CoPt (space group R-3m), at 9 GPa by r2SCAN-L => computed band gap 0.00 eV; vs lab value: CoPt (P4/mmm) at ambient pressure: band gap = 0 eV (metallic, no gap)
Co2FePb (space group Fm-3m, no. 225) by r2SCAN+SOC => magnetic moment 1.50 Bohr magnetons per atom
Fe3Sn (space group P63/mmc, no. 194), +1% strain applied along the [1-100] axis by DFT-HSE06 => magnetic moment 2.10 Bohr magnetons per atom; vs lab value: unstrained Fe3Sn (P63/mmc): saturation moment per atom = 1.7 μB (single crystal, 2 K, SQUID magnetometry)
TaNi3 (space group Pm-3m), on the lattice of TaRh3 by WC => mean density of states in a window of roughly ±0.2 eV centred on EF 2.272 states/eV per atom, ⟨vF⟩ 1.073 10⁵ m/s, maximum site-projected spin moment 0.000 μ_B
C4H6Cl10Ge4 (space group P-1, no. 2) by G0W0+BSE => ground-state direct-exciton binding energy 1.566 eV, lowest bright exciton energy 5.036 eV, 589 nm refractive index with excitonic contributions included 1.730
PbRe3 (space group P4mm, no. 99), with the lattice vectors of Mn3Pb by DFT-PBEsol => computed band gap 0.00 eV
Pb3Hg4STe6 (space group R3m) by DFT-HSE06 => computed band gap 0.70 eV
SrSbAsO6 (space group P-31m) by DFT-PBEsol => mean electronic dielectric constant ε∞ 3.563, strong-absorption onset (α = 10 μm⁻¹) 3.768 eV, optical reflectance for 589 nm light 11.50 %, n(589 nm) 2.026, imaginary refractive index (589 nm) 0.000, n(193 nm) 2.060
AlFe3Pt12 (space group P4/mmm, no. 123), (001) plane strained biaxially by +2.25%, remaining dimensions unchanged by DFT-r2SCAN => mean density of states in a window of roughly ±0.4 eV centred on EF 0.693 states/eV per atom, spin polarization around the Fermi energy -2.75 %, maximum site-projected spin moment 3.592 μ_B
CoRuSc10 (space group P-1, no. 2) by DFT-r2SCAN => spin polarization around the Fermi energy 10.63 %, maximum site-projected spin moment 1.069 μ_B
Be2HgTe3 (space group Imm2, no. 44) by SG4 => directionally averaged hole effective mass (harmonic mean) 0.281 m0, Hill-averaged shear modulus GH 27.95 GPa, VRH-averaged elastic modulus E 71.43 GPa, VRH Poisson's ratio 0.278, polycrystalline longitudinal sound velocity 3.717 km s⁻¹
ClGdLa2O4 (space group P4/mmm, no. 123) by SevenNet-l3i5 (machine-learned potential) (remark: without LO-TO splitting) => highest-frequency Γ mode without LO–TO splitting 519 cm-1
In4HgTe3 (space group P2/c) by PET-OMat-S (machine-learned potential) => volume per atom 31.2 Å3/atom
rock-salt BaS (space group Fm-3m), +0.8% biaxial strain in the (111) plane by DFT-PBEsol => strain energy per atom 0.828 meV atom⁻¹, mean biaxial stress (tension positive) 0.564 GPa
BiGaO8V2 (space group P-1, no. 2), with the lattice vectors of InGaV2O8 by M05-2X => computed smallest direct gap 5.320 eV
Au3S3TaTe (space group R3m, no. 160) by MACE-MPA-0 (machine-learned potential) => C44 8.52 GPa, VRH Poisson's ratio 0.311, polycrystalline longitudinal sound velocity 2.010 km s⁻¹, speed of sound (shear waves, polycrystal) 1.053 km s⁻¹, elastic Debye temperature θD 116.6 K